First-principles data

DFT (PBEsol) run on WPO5 [Pnma], +0.5% biaxial strain in the (001) plane finished: lattice parameter along the a axis = 11.28 Å, b-axis lattice constant = 5.350 Å, lattice parameter c = 6.603 Å, volumetric mass density = 4.912 g cm⁻³, ⟨d_NN⟩ = 1.626 Å, distance from tungsten to the closest atom in its first coordination shell = 1.861 Å [experimental value: WPO5 (Pnma): a = 11.188, b = 5.228, c = 6.558 Å (single crystal, single-crystal X-ray diffraction at room temperature, on the paper's own axes)]
r2SCAN meta-GGA run on IrCo [R-3m] finished: atomic volume = 13 Å³/atom
r2SCAN meta-GGA run on HfZrSnO6 [P3m1] finished: hole effective mass (harmonic mean over directions) = 0.962 m_e
DFT (PBEsol) run on FePt2Pd [Pmmm] finished: electronic density of states near the Fermi level (within about 0.2 eV) = 0.954 states/eV per atom, average Fermi velocity = 3.648 10⁵ m/s, near-E_F spin polarization = -3.75 %, maximum spin magnetic moment on a single atom = 3.037 μ_B
GLLB-SC run on BiSbSTe2 [R3m], +2.4% biaxial strain in the (0001) plane finished: computed E_g = 0.8 eV
PBE+D3(BJ) run on Zn3SSeTe [P3m1], +1.5% biaxial strain in the (0001) plane finished: average electron effective mass = 0.11 m_e
DFT (PBEsol) run on Sn5Ge3 [Cm], +3% uniaxial strain along [010] finished: atomic volume = 30 Å³/atom
DFT (PBE) run on Nb3V3SnGe [Pmm2], -1.6% uniaxial strain along [010] finished: maximum first-shell bond length around tin = 2.888 Å, mean ε_trans = 0.489 %
HSE06@PBE run on InGaO3 [Cm], -0.8% uniaxial strain along [001] finished: computed E_g = 2.8 eV [experimental value: unstrained InGaO3 (β-Ga2O3 type, C2/m): band gap = 3.3 eV (approximate)]
GW (G0W0@LDA) run on InScN2 [P3m1], +2% uniaxial strain along [1-100], other dimensions held finished: computed direct band gap = 2.135 eV
HSE06 hybrid DFT run on In2SeS [P6_3mc] finished: computed direct band gap = 1.396 eV
DFT (PBE) run on Fe [I4/mmm], +0.8% uniaxial strain along [100] finished: computed E_g = 0.0 eV [experimental value: unstrained Fe (phase not stated): band gap = 0 eV (a metal, no gap)]
DFT (PBE) run on Mg2SnGeN4 [Pc] finished: distance from tin to the closest atom in its first coordination shell = 2.058 Å, maximum first-shell bond length around tin = 2.100 Å
PET-MAD-S 1.6 (machine-learned potential) run on GeSn3 [P-4m2] finished: atomic volume = 32 Å³/atom
DFT (PBEsol) run on InGaP2 [P3m1], -2.4% biaxial strain in the (0001) plane (remark: doubtful) finished: total (electronic + ionic) dielectric constant = 13
PBE+D3 run on Pb3NAs [Pnma] finished: electronic density of states near the Fermi level (within about 0.4 eV) = 0.374 states/eV per atom
DFT (PBEsol) run on WNb [Pm-3m] finished: volumetric mass density = 13.98 g cm⁻³, ⟨d_NN⟩ = 2.774 Å, lattice parameter along the a axis = 3.203 Å, ⟨d⟩ from the Nb site to its 8 NNs = 2.774 Å
DFT (PBEsol) run on Hf3Se4Te2 [P-3m1] (remark: doubtful: it includes the strain energy of another functional's geometry) finished: E_f = -1.1 eV atom⁻¹
DFT (PBE) run on barium pernitride [I4/mmm] finished: electronic density of states near the Fermi level (within about 0.2 eV) = 0.593 states/eV per atom, average Fermi velocity = 5.127 10⁵ m/s
r2SCAN+rVV10 run on PbMgS2 [I4/mcm] finished: atomic volume = 22 Å³/atom
DFT (PBE) run on cadmium(II) iodide, atomically thin sheet, -1% biaxial strain in its plane finished: electron affinity (EA) = 3.9 eV
DFT (PBEsol) run on yttrium orthoaluminate [Imma], +1% biaxial strain in the (001) plane finished: lattice parameter along the a axis = 5.249 Å, b-axis lattice constant = 7.489 Å, lattice parameter c = 5.211 Å, volumetric mass density = 5.314 g cm⁻³, ⟨d_NN⟩ = 1.962 Å, distance from aluminum to the closest atom in its first coordination shell = 1.889 Å [experimental value: unstrained YAlO3 (Pnma): density = 5.37 g/cm³ (298 K, Ce-activated)]
DFT (PBE) run on SrMg2P2 [P-3m1] finished: lattice parameter along the a axis = 4.312 Å, lattice parameter c = 7.268 Å, volumetric mass density = 2.811 g cm⁻³, ⟨d_NN⟩ = 2.715 Å
r2SCAN meta-GGA run on cubic Laves phase HfMo2 finished: E_f = -0.2 eV atom⁻¹ [experimental value: formation enthalpy = -19.2 kJ/mol, or -0.06633 eV/atom (powder, high-temperature direct synthesis calorimetry)]
DFT (PBE) run on CoNiO2 [P2/m], +0.8% biaxial strain in the (100) plane finished: total magnetic moment per atom = 0.0 μB/atom
DFT (PBE) run on Al4P3As [Cm], -3.6% uniaxial strain along [010] finished: hole effective mass (harmonic mean over directions) = 0.319 m_e, strain-induced change in total energy = 11.12 meV atom⁻¹, uniaxial stress (tension positive) = -4.632 GPa
DFT-LDA run on γ'-MoC [P63/mmc] (remark: doubtful: it includes the strain energy of another functional's geometry) finished: E_f = -0.1 eV atom⁻¹ [experimental value: MoC (phase not stated): formation enthalpy = -28.5 kJ/mol (298.15 K)]
HSE06@PBE run on SrAl2ZrO6 [P4/mmm], at 4 GPa finished: computed direct band gap = 4.330 eV
PBE0@PBE run on InAlN2 [R3m] finished: computed E_g = 2.4 eV [experimental value: Al0.5In0.5N (alloy, wurtzite, P63mc): optical gap = 2.56 eV (film, sputtered on sapphire, degenerate n-type 10^20-10^21 cm-3, Burstein-Moss shifted)]
DFT (PBE) run on NbWMo2 [Pm], +3% biaxial strain in the (001) plane, other dimensions held finished: electronic density of states near the Fermi level (within about 0.2 eV) = 0.455 states/eV per atom, strain-induced change in total energy = 45.53 meV atom⁻¹, half-trace of the in-plane stress tensor (compression negative) = 14.40 GPa
DFT (PBE) run on Mo3ZnN [Pm-3m] finished: computed E_g = 0.0 eV
DFT-LDA run on MnCl2 [C2/m], -2% biaxial strain in the (001) plane (remark: doubtful) finished: hole effective mass (harmonic mean over directions) = 1.476 m_e